DFT results

Calculations on tetragonal Cd4S3Se in I4/mmm with r²SCAN+SOC yield a volume per atom of 20.9 Å^3/atom.
With r2SCAN meta-GGA, we obtain for trigonal CaTa2O6 in P-31m a volume per atom of 13.4 Å^3/atom. In experiments on CaTa2O6 (Pnma), the volume is 12.41 Å³/atom (diffraction).
Calculations on hexagonal Ti6CSb2 in P-62m with r²SCAN+SOC yield a volume per atom of 16.1 Å^3/atom.
Calculations on rhombohedral NiZrO3 in R-3 (biaxial ε_∥ = +0.5%, (10-10) plane) with DFT (PBEsol) yield a magnetic moment of 0.40 μB per atom.
Calculations on monoclinic Rb2NaTlI4 in P2/m with DFT (PBEsol) yield an aggregate shear-wave velocity V_S of 1.189 km/s and a Debye temperature from elastic constants of 113.2 K.
Calculations on orthorhombic SrCuO2 (sheared by +3.6% between the [010] and [001] axes) with r2SCAN meta-GGA yield a mean NN distance of 2.036 angstrom, a minimum first-shell distance around Sr of 2.484 angstrom and a longest Sr–X distance (X = first-shell neighbor) of 2.683 angstrom.
Calculations on tetragonal Ti2IrNiCu2Al2 in P-4m2 with r2SCAN meta-GGA yield an electrical resistivity at 300 K of 58.8 μΩ-cm.
Calculations on tetragonal MgAl2Se4 in I422 with HSE06 hybrid DFT yield a calculated band gap of 1.22 eV.